First-principles data

Crystal & Space group & Case & Method & Remark & Result & observed \\
\hline
In4Sc4K8PO15 & No. 8 & - & DFT-HSE06 & - & theoretical width of the largest electronic gap close to EF 1.793 eV; theoretical energy gap between occupied and unoccupied states 1.412 eV; maximum local spin moment 0.506 Bohr magnetons & - \\
AlSc2Y3PN5 & No. 1 & middle pair & DFT-HSE06 & - & theoretical width of the largest electronic gap close to EF 0.918 eV; theoretical energy gap between occupied and unoccupied states 0.918 eV & - \\
InBiO4 & P2/c & - & DFT-PBEsol & doubtful & theoretical width of the largest electronic gap close to EF 1.332 eV & - \\
Ga5P4Sb & Cm & neutral Sb-on-Ga antisite (site 4 of 5), 30-atom cell & DFT-PBEsol & - & theoretical width of the largest electronic gap close to EF 0.296 eV; theoretical energy gap between occupied and unoccupied states 0.296 eV & - \\
H4Mn2P2SO9 & No. 1 & far pair & GW (G₀W₀@r²SCAN) & not the ground state; doubtful & theoretical width of the largest electronic gap close to EF 2.654 eV & - \\
ZrSe2Br2 & No. 12 & - & DFT (LDA) & - & theoretical width of the largest electronic gap close to EF 1.074 eV; theoretical energy gap between occupied and unoccupied states 1.074 eV & - \\
ordered Cd0.75Zn0.25S & No. 6 & Va_{S}[0] center (site 6 of 8), 32-atom cell & optB88-vdW & - & theoretical width of the largest electronic gap close to EF 1.499 eV; theoretical energy gap between occupied and unoccupied states 1.499 eV & - \\
Zr2HfS6 & - & freestanding sheet & HSE12s & - & theoretical width of the largest electronic gap close to EF 2.101 eV; theoretical energy gap between occupied and unoccupied states 2.101 eV & - \\
PbSnS2 & P1 & - & DFT-r2SCAN & doubtful: this method may have relaxed the cell to another structure than the given one & theoretical width of the largest electronic gap close to EF 0.233 eV; theoretical energy gap between occupied and unoccupied states 0.233 eV & PbSnS2 (Pnma): optical gap = 1.05 eV \\
Na2GeS3 & No. 14 & Ga_{Ge} center, 12.5% Ga & DFT-HSE06 & - & theoretical width of the largest electronic gap close to EF 3.065 eV; theoretical energy gap between occupied and unoccupied states 0.509 eV; total magnetic moment per cell 1 Bohr magnetons; maximum local spin moment 0.477 Bohr magnetons & - \\
FeSi2 & Cmce & - & DFT-HSE06 & - & theoretical width of the largest electronic gap close to EF 1.649 eV; theoretical energy gap between occupied and unoccupied states 1.649 eV & band gap = 0.85 eV (β, direct) \\
hexagonal GaTe & P63/mmc & Sn substituting for Te, 1 in 16 & N12-SX & - & theoretical width of the largest electronic gap close to EF 0.693 eV; theoretical energy gap between occupied and unoccupied states 0.693 eV & GaTe (P63/mmc): smallest direct gap = 1.45 eV (film, optical transmission) \\